Calculated properties

| compound | space group | system | theory | remark | result | experiment |
|---|---|---|---|---|---|---|
| FeBr2 | - | sheet | r²SCAN | - | frequency of the lowest Γ-point optical mode (negative values denote imaginary frequencies) -48.36 cm-1 | - |
| rock-salt CeTe | - | +0.75% biaxial strain in the (001) plane | GGA-PBEsol | - | calculated band gap Eg 0.0 eV | - |
| ordered GaSe0.5S0.5 | - | 2D sheet | r²SCAN | - | calculated Eg^dir 2.784 eV | - |
| Al1 N6 Sc2 Y3 | P3m1, #156 | - | PET-OMat-S (machine-learned potential) | - | VRH shear modulus G 106.9 GPa; VRH Young's modulus 265.9 GPa; elastic tensor component C11 319.3 GPa; elastic tensor component C12 115.8 GPa; elastic tensor component C13 79.88 GPa; elastic tensor component C33 365.7 GPa | - |
| beta-Si3N4 | - | at 9 GPa | r²SCAN0 | - | calculated band gap Eg 7.0 eV | Si3N4 (c (cubic), Fd-3m) at ambient pressure: band gap = 4.8 eV |
| Co3 Ga3 Mn1 Pb1 | R3, #146 | +1% biaxial strain in the (0001) plane | GGA-PBEsol | - | volume 14 Å³/atom | - |
| hexagonal MoP | - | - | RPBE | - | volume 15 Å³/atom | volume = 14.35 Å³/atom (diffraction) |
| Ag4 Co1 Fe3 Pt4 | Pmm2, #25 | - | PET-OMat-S (machine-learned potential) | - | volume 15 Å³/atom | - |
| Ge2 Si1 | I-4m2, #119 | -1% biaxial strain in the (110) plane | rev-vdW-DF2 | - | frequency of the lowest Γ-point optical mode (negative values denote imaginary frequencies) 77.39 cm-1 | - |
| Mo1 Re1 S2 Te2 | Pm, #6 | - | r²SCAN+rVV10 | doubtful: it includes the strain energy of another functional's geometry | enthalpy of formation -0.4 eV per atom | - |
| In1 S1 Sb1 Te2 | - | 2D sheet, on the lattice of BiSbSTe2 | GGA-PBE | - | average nearest-neighbor distance ⟨dNN⟩ 2.900 angstrom; thickness d from the bottommost to the topmost atom 6.793 angstrom; average distance from the In site to its 3 nearest neighbors 2.671 angstrom | - |
| Br2 Cl1 In3 | P-6m2, #187 | - | GGA-PBEsol | without LO-TO splitting | top zone-centre optical mode 146 cm-1 | - |
| Cd1 O3 Zn2 | C2, #5 | - | MACE-MPA-0 (machine-learned potential) | - | volume 14 Å³/atom | - |
| Nb1 Se1 Te1 | P-6m2, #187 | P-6m2 order with 5% unlike pairs | PET-OMat-S (machine-learned potential) | doubtful: it includes the strain energy of another functional's geometry | enthalpy of formation -0.6 eV per atom | - |
| ordered InSe0.5S0.5 | P-6m2, #187 | - | PBE+D3(BJ) | - | hole eff. mass (directional harmonic avg.) 0.181 m_0; VRH shear modulus G 15.49 GPa; VRH Young's modulus 39.57 GPa; elastic tensor component C11 69.20 GPa; elastic tensor component C12 23.35 GPa | - |
| ZrSSe | - | sheet | PET-OMat-S (machine-learned potential) | - | enthalpy of formation -1.5 eV per atom | - |
| ordered Sn0.5Ge0.5O2 | Pmn21, #31 | +1% uniaxial strain along [100] | DFT-LDA | - | hole eff. mass (directional harmonic avg.) 1.400 m_0; ΔE vs. the undeformed cell 1.072 meV atom⁻¹; uniaxial stress (tension positive) 3.344 GPa | - |
| Mo1 Se1 Te1 | P-6m2, #187 | +1% biaxial strain in the (0001) plane | DFT-LDA | - | calculated band gap Eg 0.0 eV | - |
| Hf1 O8 Sn3 | P-4m2, #115 | - | HSE06@PBE | - | calculated Eg^dir 2.988 eV | - |
| Al1 As3 Ga2 | P3m1, #156 | +2% uniaxial strain along [11-20] | GFN1-xTB (tight binding) | - | volume 23 Å³/atom | - |
| Al1 In7 P3 Sb5 | P3m1, #156 | +0.8% biaxial strain in the (0001) plane | PET-OMAD-S (machine-learned potential) | - | ΔE vs. the undeformed cell 1.042 meV atom⁻¹; mean in-plane stress (negative in compression) 0.687 GPa | - |
| ordered W0.5Mo0.5Te2 | - | 2D sheet, -0.8% biaxial strain in its plane | GGA-PBE | - | average nearest-neighbor distance ⟨dNN⟩ 2.726 angstrom; thickness d from the bottommost to the topmost atom 3.640 angstrom; distance from molybdenum to the closest atom in its first coordination shell 2.725 angstrom; distance from Mo to its farthest first-shell neighbor 2.727 angstrom | - |
| ordered Hg0.5Zn0.5S | P3m1, #156 | -1.5% uniaxial strain along [11-20] | GGA-PBEsol | - | volume 22 Å³/atom | - |
| ordered Sn0.5Ge2.5N4 | Pm, #6 | +1.2% biaxial strain in the (001) plane | GGA-PBEsol | - | calculated band gap Eg 1.5 eV | - |
| Hf3ZrC2N2 | I4/mmm | -0.75% biaxial strain in the (001) plane | r²SCAN | - | volume 12 Å³/atom | - |
| Be1 Si1 Zr1 | P63/mmc, #194 | -0.75% biaxial strain in the (10-10) plane | r²SCAN | - | frequency of the lowest Γ-point optical mode (negative values denote imaginary frequencies) 184.6 cm-1 | - |
| ordered Sn0.125Si0.875 | P-43m, #215 | on the lattice of Si7Ge | r²SCAN | - | Poisson's ratio from the Hill-averaged bulk and shear moduli 0.268; longitudinal wave velocity of the polycrystalline aggregate 7.781 km/s; transverse sound velocity vt of the polycrystalline aggregate 4.378 km/s; elastic-constant Debye temperature TD 530.7 K | - |
| Ga4 In1 P2 Sb3 | R3m, #160 | - | PET-OMat-S (machine-learned potential) | - | volume 27 Å³/atom | - |
| rock-salt CsCl | Fm-3m, #225 | +2% uniaxial strain along [110] | RPBE | - | ΔE vs. the undeformed cell 0.604 meV atom⁻¹; uniaxial stress (tension positive) 0.233 GPa | - |
| TaCl2I2 | Immm | - | r²SCAN+D3(BJ) | - | lattice parameter a 7.511 angstrom; b 8.206 angstrom; cell length c 9.848 angstrom; density 5.533 g cm⁻³; average nearest-neighbor distance ⟨dNN⟩ 2.522 angstrom | a = 7.485 Å (single crystal, 295 K, single-crystal X-ray diffraction, on the paper's own axes) |
| Mg1 Pb1 S2 | R3m, #160 | - | rev-vdW-DF2 | - | frequency of the lowest Γ-point optical mode (negative values denote imaginary frequencies) 28.47 cm-1 | - |
| Au2 In2 Sb1 Sn1 | P-4m2, #115 | - | RPBE | - | enthalpy of formation -0.1 eV per atom | - |